Calculated properties

HfZrCuAuSn<sub>4</sub> (Pmm2, orthorhombic) was studied in r²SCAN, where its cell volume per atom equals 21 Å³/atom.

Within r²SCAN, Rh7Au2 (P-31m) is found to have a cell volume per atom of 15 Å³/atom.

Within HSE, KTlO (C2/m, monoclinic) is found to have a cell volume per atom of 24 Å³/atom. In the lab, it shows a volume of 23.41 Å³/atom (diffraction).

Within Stillinger-Weber (force field), CdZnS<sub>2</sub> (P3m1, trigonal) (under biaxial strain of -1% in the (0001) plane) is found to have a cell volume per atom of 22 Å³/atom.

ZnLuAlS4 (I-4) was studied in GGA-PBEsol, where its cell volume per atom equals 21 Å³/atom.

Ag3GeS4 (Pmn21) (-1% uniaxial strain along [001]) was studied in r²SCAN, where its cell volume per atom equals 22 Å³/atom.

Within r2SCAN+D4, C<sub>9</sub>H<sub>8</sub>BrNO<sub>2</sub> (P-1, triclinic) (under 4 GPa) is found to have a cell volume per atom of 9 Å³/atom. In experiments on C9H8BrNO2 (P-1) at ambient pressure, the volume is 11.08 Å³/atom (296 K, diffraction).

FeCo2Al3 (I4/mmm) was studied in r²SCAN, where its cell volume per atom equals 11 Å³/atom.

Within PET-OMat-S (machine-learned potential), V5Ru3 (P4/mmm) is found to have a cell volume per atom of 13 Å³/atom.

Within GGA-PBEsol, PtCu<sub>8</sub> (I4/mmm, tetragonal) is found to have a cell volume per atom of 12 Å³/atom.

Hf<sub>2</sub>W<sub>2</sub>N<sub>3</sub> (Imm2, orthorhombic) (under biaxial strain of -2% in the (010) plane) was studied in MACE-MPA-0 (machine-learned potential), where its cell volume per atom equals 12 Å³/atom.

Pt3NiSe8 (R-3m) was studied in GFN1-xTB (tight binding), where its cell volume per atom equals 18 Å³/atom.

Rb<sub>2</sub>SbSeCl<sub>5</sub> (I4mm, tetragonal) was studied in LDA, where its cell volume per atom equals 26 Å³/atom.

laitakarite (Bi<sub>4</sub>Se<sub>3</sub>) (under biaxial strain of -1% in the (10-10) plane) was studied in GFN1-xTB (tight binding), where its cell volume per atom equals 27 Å³/atom. In experiments on unstrained Bi4Se3 (R-3m), the volume is 30.08 Å³/atom (diffraction).

Cs<sub>6</sub>OSe<sub>2</sub> (P-3m1, trigonal) was studied in HSE, where its cell volume per atom equals 39 Å³/atom.

Within HSE, alpha-tungstia (P4/nmm, tetragonal) is found to have a cell volume per atom of 14 Å³/atom. Experimentally, it has a volume of 13.83 Å³/atom (diffraction).

Sr<sub>3</sub>CaAg<sub>8</sub> (C2, monoclinic) (under 1 GPa) was studied in PET-OMat-S (machine-learned potential), where its cell volume per atom equals 25 Å³/atom.

PbZnTe<sub>2</sub> (R3m, rhombohedral) (under biaxial strain of +1% in the (0001) plane) was studied in HSE06+D3, where its cell volume per atom equals 36 Å³/atom.

Within SevenNet-0 (machine-learned potential), Tl<sub>2</sub>CdPbS<sub>4</sub> (P4/nbm, tetragonal) is found to have a cell volume per atom of 27 Å³/atom.

NbAs (I41md) was studied in GGA-PBEsol, where its cell volume per atom equals 17 Å³/atom. When it is measured, the volume is 17.39 Å³/atom (diffraction).

Within GGA-PBEsol, LaCe<sub>2</sub>In<sub>2</sub> (Imm2, orthorhombic) (+1.6% [100] uniaxial strain) is found to have a cell volume per atom of 29 Å³/atom.

MgIn<sub>2</sub>SnAs<sub>4</sub> (P1, triclinic) was studied in r²SCAN, where its cell volume per atom equals 28 Å³/atom.

Within r2SCAN+rVV10, SrGe<sub>2</sub>Br<sub>6</sub> (C2/m, monoclinic) is found to have a cell volume per atom of 32 Å³/atom.

Within r²SCAN, Pb<sub>4</sub>S<sub>2</sub>SeTe (R-3m, rhombohedral) (R-3m ordering, 20% unlike pairs) is found to have a cell volume per atom of 29 Å³/atom.